[rSCAN] tetragonal SiS2 (space group I-42d), at 3 GPa: electron band mass = 0.44 m_e
[DFT-HSE06] Ge₇PtSeTe₇ (space group Cm, monoclinic): calculated bandgap = 0.00 eV
[optB86b-vdW] MnSO4 (space group Cmcm), -3.6% biaxial strain in the (001) plane, other dimensions held: maximum atom-resolved spin moment = 4.521 μ_B [expt.: unstrained MnSO4 (orthorhombic, Cmcm): ordered moment 4.8 μB (for Mn, 4.2 K)]
[DFT (LDA)] CrS₃Si (space group R3̄, rhombohedral) (remark: not the ground state): calculated bandgap = 0.41 eV
[DFT-HSE06] MoNi7 (space group P-6m2): bulk elastic modulus = 232 GPa
[GW (G₀W₀@PBEsol)] In₄S₄Si (space group Cc, monoclinic), +2% uniaxial deformation along [010]: calculated bandgap = 0.90 eV
[DFT-r2SCAN] AlC₃Ga₂Mn₃Sc₆ (space group C2/m, monoclinic), -2.4% uniaxial deformation along [100]: calculated bandgap = 0.00 eV
[DFT-PBEsol] Co₄Cr (space group I4/m, tetragonal) (remark: doubtful): electronic density of states near the Fermi level (within about 0.2 eV) = 1.466 states/eV per atom, DOS spin polarization near E_F = -20.97 %, maximum atom-resolved spin moment = 1.011 μ_B
[DFT-r2SCAN] CrMoV₂ (space group P4/mmm, tetragonal), at the lattice parameters of V₂CrMn: electronic density of states near the Fermi level (within about 0.2 eV) = 0.650 states/eV per atom, average band velocity magnitude at E_F = 6.358 10⁵ m/s, G_H = 96.79 GPa, Young's modulus (Voigt–Reuss–Hill average) = 266.1 GPa, stiffness matrix element C11 = 475.7 GPa, stiffness matrix element C12 = 341.1 GPa
[DFT-PBEsol] AlLu₂O₆Sc (space group C2/m, monoclinic): calculated bandgap = 3.85 eV
[MACE-MPA-0 (machine-learned potential)] Co3RhAl4 (space group Im-3m): ΔE_f = -0.71 eV per atom
[DFT-r2SCAN] NiGe3S2Te2 (space group R-3m): theoretical density = 6.038 g/cc, average nearest-neighbor distance = 2.694 Å, a = 3.886 Å, c-axis lattice parameter = 37.59 Å, ⟨d_NN⟩ (Ni site, 6-fold coordination) = 2.524 Å
[DFT-PBEsol] Sn2Mg2SeTe3 (space group R-3m): calculated bandgap = 0.00 eV
[DFT-PBEsol] CdHg₃S₃Se (space group Amm2, orthorhombic): calculated bandgap = 0.00 eV
[DFT-r2SCAN] GaSe (gallium selenide) (space group I4/mmm, tetragonal): volume = 20.4 Å^3/atom [expt.: GaSe (P63/mmc): volume 24.13 Å³/atom (diffraction)]
[PBEsol+DMFT] SrRuCoO6 (space group P312): maximum long-time d-shell magnetic moment in the paramagnetic phase = 0.821 μ_B, maximum instantaneous local moment of a d shell = 1.821 μ_B
[r2SCAN+D3(BJ)] TiTe₃ (titanium tritelluride) (space group P2₁/m, monoclinic), under uniaxial strain of +3% in the [100] direction, other dimensions fixed (remark: doubtful): strain energy = 5.788 meV/atom
[DFT (LDA)] C₄TiW₂Zr (space group C2/m, monoclinic): electronic density of states near the Fermi level (within about 0.2 eV) = 0.318 states/eV per atom
[BEEF-vdW] Li2LaNi (space group Cmcm), on the lattice of Mg2LaNi: electronic density of states near the Fermi level (within about 0.2 eV) = 0.867 states/eV per atom
[DFT-PBEsol] Ce₃NZn (space group P4/mmm, tetragonal), at the lattice parameters of La₃ZnN: bulk elastic modulus = 33 GPa
[DFT (LDA)] C₁₄H₁₆Cl₂N₂O₆ (space group P1̄, triclinic), at p = 8 GPa (remark: doubtful): hole conductivity effective mass (directional harmonic mean) = 3.187 m_e
[SCAN] Ca₆HfS₈ (space group Fm3̄m, cubic): electron band mass = 0.58 m_e
[DFT-PBEsol] Mg4Sn3 (space group Immm): volume = 23.1 Å^3/atom
[DFT-r2SCAN] CaSc₂O₄ (calcium scandate) (space group Pnma, orthorhombic): a = 9.465 Å, b-axis lattice constant = 3.147 Å, c-axis lattice parameter = 11.13 Å, theoretical density = 3.887 g/cc, average nearest-neighbor distance = 2.144 Å, minimum first-shell distance around Sc = 2.063 Å [expt.: a = 9.65, b = 3.16, c = 11.2 Å (diffraction, on the paper's own axes), density 3.89 g/cm³]